## Hf2InAl (space group P4/mmm)
r²SCAN results
electric field gradient V_zz at Hf: 11.6 ×10²¹ V/m²
η_Q(Hf): 0.00
magnitude of C_Q(Hf): 943 MHz
max. NQR freq. (Hf): 202 MHz
electric field gradient V_zz at In: -13.9 ×10²¹ V/m²
η_Q(In): 0.00

## Ca2 Cr1 O6 W1 (space group P-1)
r2SCAN+U results
elastic constant C44: 87.7 GPa
elastic constant C55: 54.2 GPa
elastic constant C66: 131 GPa
elastic constant C14: -0.4 GPa
elastic constant C15: 22.5 GPa
elastic constant C16: 19.3 GPa

## vanadyl arsenate (space group Pna21)
r²SCAN results
energy offset between the first and second valence bands: 0.00 eV

## Ca16 N34 Si17 (space group F-43m)
r²SCAN results
E_form: -1.38 eV per atom

## Mn1 Ru4 V3 (space group R-3m)
r²SCAN results
average QTAIM charge of V: 1.15 e
average QTAIM charge of Mn: 0.62 e
average QTAIM charge of Ru: -1.02 e

## CaEuCl4 (space group Cmmm)
r2SCAN+rVV10 results
average volume per atom: 30.0 Å³ per atom

## SrScPt2Cu (space group I-4m2)
r²SCAN results
color coordinate L*: 72
CIE 1976 a* coordinate: 1
CIELAB b*: 4
chroma (C*_ab): 4

## CuPdCl4 (space group C2/m)
r2SCAN+U+rVV10 results
ΔE_hull: 54 meV atom⁻¹
ρ: 3.59 g/cc

## Cl4 Cu1 K1 (space group P21/c)
HSE06 results
calculated bandgap energy: 1.93 eV

## C24H34N2O2Si2 (space group P-1)
r2SCAN+rVV10 results
m_h* (2° from a): 17 m₀

## Co2 Ir1 (space group P6/mmm)
r²SCAN results
calculated bandgap energy: 0.00 eV

## BaIn3Bi (space group I4mm)
r2SCAN+rVV10 results
average volume per atom: 32.4 Å³ per atom

## Cl8 Mn1 Tl2 U1 (space group P2/m)
r2SCAN+U+rVV10 results
shortest Mn–Cl bond length: 2.37 Å
shortest U–Cl bond length: 2.60 Å
shortest Tl–Cl bond length: 3.09 Å

## Be1 Ti1 (space group Pm-3m)
r²SCAN results
density of electronic states at ε_F: 0.24 per eV per atom

## Ca1 O24 Ti8 U3 (space group P-1)
r2SCAN+U results
electric field gradient V_zz at Ca: 3.63 ×10²¹ V/m²
η_Q(Ca): 0.34
magnitude of C_Q(Ca): 3.59 MHz
max. NQR freq. (Ca): 0.760 MHz

## InCrO2 (space group R-3m)
r2SCAN+U results
magnetic moment per atom: 0.00 μB per atom

## C3 Ti2 V2 (space group C2/m)
r²SCAN results
unscreened free-electron (Drude) plasma energy: 3.18 eV
smallest principal value of unscreened ħω_p: 2.76 eV
lowest plasmon frequency: 12.73 eV
solar absorptance α_s (opaque): 45 %
luminous transmittance T_lum for a 10 nm thin film: 26 %
hyperbolic bandwidth: 0.00 eV

## Ge1 Mo1 Zr1 (space group Pnma)
r²SCAN results
remark: metallic, and in good metals electrons carry most of the heat
electronic thermal conductivity LσT at room temperature (Wiedemann–Franz): 18 W/m-K
B/G ratio: 1.85
compressional wave velocity: 6.11 km s⁻¹
v_t: 3.42 km s⁻¹
average sound velocity: 3.81 km s⁻¹
Θ_D: 437 K
κ_min: 1.1 W/m-K

## CaMnP4O12 (space group C2/c)
r2SCAN+U results
⟨V_Bader⟩(Ca): 12.0 Å3
⟨V_Bader⟩(Mn): 9.8 Å3
⟨V_Bader⟩(P): 2.9 Å3
⟨V_Bader⟩(O): 16.8 Å3

## Bi1 Ga1 Ni5 (space group P4/mmm)
HSE06 results
calculated bandgap energy: 0.00 eV

## B2 Mn5 V1 W2 (space group P4/mbm)
r²SCAN results
average volume per atom: 10.7 Å³ per atom

## C22H28F2O9 (space group C2)
r2SCAN+rVV10 shifted to the HSE06 gap results
direct absorption edge (α = 1 μm⁻¹): 5.00 eV
calculated absorption onset relative to the band gap: 0.00 eV
direct absorption edge (α = 10 μm⁻¹): 5.36 eV
direct absorption coefficient at 589 nm: 0.00 per μm
limiting efficiency of a 0.5-micrometre-thick solar cell based on the direct absorption spectrum: 0.0 %

## Na2HoTmS4 (space group P2/m)
r²SCAN results
electron DOS mass m_de: 1.2 m₀
electron effective density of states (Nc) at room temperature: 3.3e+19 per cm³
splitting between the lowest and second-lowest conduction bands: 0.01 eV
effective mass of a hole (m*_h): 0.95 m₀
density-of-states mass m_d* for holes: 1.9 m₀
N_v at room temperature: 6.5e+19 per cm³

## As1 Cr1 Ni1 (space group Pnma)
r²SCAN results
average volume per atom: 13.4 Å³ per atom
experiment: As1 Cr1 Ni1 (P-62m): volume = 13.09 Å³/atom (diffraction)